beta-brass (CuZn) (space group Pm-3m); r²SCAN; volume: 12 Å³/atom [lab value: volume = 12.77 Å³/atom (diffraction)]
PbCd$_{4}$Se$_{5}$ (space group Imm2), under biaxial strain of +0.75% in the (010) plane; GGA-PBE; electron effective mass: 0.82 m_e
nickel monosilicide (NiSi) (space group Pmmn), uniaxially strained by +3.6% along [010]; r²SCAN+rVV10; density of states within about 0.2 eV of the Fermi level: 0.247 states/eV per atom; mean Fermi velocity: 5.932 10⁵ m/s; energy relative to the unstrained cell: 3.698 meV/atom; uniaxial stress, positive in tension: 2.998 GPa
Sc$_{6}$AlN$_{7}$ (space group R$\bar{3}$m); PET-OMAD-S (machine-learned potential); shear modulus (Hill average): 155.3 GPa; Young's modulus (Hill average): 369.7 GPa; elastic constant C11: 413.5 GPa; elastic constant C12: 94.60 GPa; elastic constant C13: 86.11 GPa; elastic constant C33: 427.9 GPa
HfSnO$_{4}$ (space group P$\bar{4}$m2); HSE; computed band gap: 3.1 eV
CdBr2, sheet, +1.5% biaxial strain in its plane; GGA-PBE; lowest optical phonon at the zone centre (negative if imaginary): 67.32 cm⁻¹
cubic magnesium peroxide, under biaxial strain of +1% in the (110) plane; DFT-LDA (remark: without LO-TO splitting); highest zone-center phonon: 922 cm-1
D022 niobium trialuminide; SevenNet-0 (machine-learned potential); lowest optical phonon at the zone centre (negative if imaginary): 122.8 cm⁻¹
Hg2SbBr (space group R3m); SevenNet-0 (machine-learned potential) (remark: doubtful: it includes the strain energy of another functional's geometry); formation energy: -0.2 eV/atom
manganese metal (Mn) (space group Im$\bar{3}$m); GGA-PBE (remark: not the ground state); volume: 11 Å³/atom [lab value: Mn (I-43m): volume = 12.21 Å³/atom (298 K, diffraction)]
Mn$_{3}$Sn (space group P6$_{3}$/mmc), spin polarization neglected; GGA-PBE; computed band gap: 0.0 eV [lab value: Mn3Sn (P63/mmc): band gap = 0 eV (a metal, no gap)]
WMoS2Se2 (space group P-3m1), +0.5% uniaxial strain along [1-100]; PET-MAD-S 1.6+D3(BJ) (machine-learned potential); energy relative to the unstrained cell: 0.313 meV/atom; uniaxial stress, positive in tension: 1.008 GPa
Zn$_{4}$SnGeSi$_{2}$N$_{8}$ (space group P1); GGA-PBE (remark: doubtful: it includes the strain energy of another functional's geometry); formation energy: -0.3 eV/atom
TaVMoO$_{8}$ (space group Cm), under biaxial strain of -0.75% in the (010) plane; GGA-PBEsol; energy relative to the unstrained cell: 1.831 meV/atom; mean in-plane stress, positive in tension: -2.518 GPa
CsKAs2F12 (space group P-1); AM05; hole mass (harmonic mean over directions): 6.830 m_e
Ga$_{2}$AlAs$_{3}$ (space group I$\bar{4}$m2), uniaxially strained by +2% along [110]; SevenNet-l3i5+D3(BJ) (machine-learned potential); energy relative to the unstrained cell: 1.475 meV/atom; uniaxial stress, positive in tension: 1.071 GPa
V$_{2}$CP MAX phase (space group P6$_{3}$/mmc); LAK; density of states within about 0.2 eV of the Fermi level: 0.411 states/eV per atom
NaRuO$_{2}$ (space group R$\bar{3}$m), uniaxially strained by -3% along [0001]; RPBE; magnetic moment: 0.2 μB/atom
Si$_{5}$GeN$_{8}$ (space group Cc), under biaxial strain of +2% in the (001) plane; GGA-PBEsol; electron effective mass: 0.48 m_e
Ga$_{7}$P$_{4}$As$_{2}$Sb (space group Cm); SevenNet-l3i5 (machine-learned potential); bulk modulus: 64 GPa
MgInAlO$_{4}$ (space group R3m); SevenNet-0 (machine-learned potential); volume: 12 Å³/atom
Ni$_{4}$AgCuSn$_{2}$ (space group R$\bar{3}$m); MACE-MPA-0 (machine-learned potential); lowest optical phonon at the zone centre (negative if imaginary): 69.98 cm⁻¹
Co$_{7}$GeSi (space group P3m1); GGA-PBEsol; density of states within about 0.2 eV of the Fermi level: 1.213 states/eV per atom; spin polarisation near the Fermi level: -61.55 %; largest spin moment on one atom: 1.568 μB
Bi2Te2Se, sheet, +1% biaxial strain in its plane; GGA-PBEsol; electron affinity: 4.7 eV